First-principles data

Formula & Symmetry & Case & observed & Method & Remark & Result \\
\hline
copper molybdate-III & - & Ge dopant on an O site (next to 2 Cu and 1 Mo), 1 in 16 & - & DFT-PBEsol & not the ground state & lattice constant a 4.791 Å; lattice constant b 5.213 Å; lattice constant c 5.673 Å; mean distance from the doped site to its 3 nearest neighbours 1.911 Å; change in volume per atom 5.736 % \\
BSe2Ta2 & - & atomically thin sheet & - & DFT-r2SCAN & - & lattice constant a 3.382 Å; height between the outermost atoms 5.897 Å \\
C2Ge2Si3Sn & P3m1 & - & - & DFT-PBEsol & - & lattice constant a 3.594 Å; lattice constant c 12.05 Å \\
At4Ta & C2/m & Te dopant on an At site (site 3 of 3), 1 in 24 & - & r2SCAN+D3(BJ) & - & lattice constant a 13.80 Å; lattice constant b 7.768 Å; lattice constant c 9.683 Å; mean distance from the doped site to its nearest neighbour 2.585 Å; change in volume per atom -0.621 % \\
SrPtAl6 & P4/mmm & - & - & DFT-r2SCAN & - & lattice constant a 4.335 Å; lattice constant c 8.500 Å \\
Ga3Mn2Ti & Cmmm & - & - & DFT-PBEsol & - & lattice constant a 3.820 Å; lattice constant b 11.36 Å; lattice constant c 3.784 Å; density 7.421 g/cm³; mean distance to the nearest neighbour 2.644 Å; shortest distance between two atoms 2.622 Å \\
RuCo4Cu9 & P-6m2 & Au substituting for Cu (site 3 of 5), 3.7% Au & - & DFT-PBEsol & - & lattice constant a 2.514 Å; lattice constant c 29.35 Å; mean distance from the doped site to its 12 nearest neighbours 2.606 Å; change in volume per atom 1.454 % \\
LaPdAs & Cmcm & - & - & DFT-r2SCAN & - & lattice constant a 4.406 Å; lattice constant b 7.633 Å; lattice constant c 8.009 Å; density 7.898 g/cm³; mean distance to the nearest neighbour 2.775 Å; mean distance from La to its 12 nearest neighbours 3.237 Å \\
Al3NP2 & P6_3mc & - & - & DFT-r2SCAN & - & lattice constant a 3.618 Å; lattice constant c 17.88 Å \\
quartz-type germanium dioxide & - & - & a = 4.987, c = 5.652 Å (alpha-quartz type, 300 K, diffraction) & DFT-HSE06 & - & lattice constant a 5.065 Å; lattice constant c 5.700 Å \\
Ruddlesden–Popper Cr3O10Sr4 & - & - & - & DFT-r2SCAN & not the ground state & lattice constant a 3.788 Å; lattice constant c 28.07 Å \\
CoHfMoTi & F-43m & - & - & DFT-r2SCAN & - & lattice constant a 6.270 Å; density 10.27 g/cm³; mean distance to the nearest neighbour 2.715 Å; shortest distance between two atoms 2.715 Å \\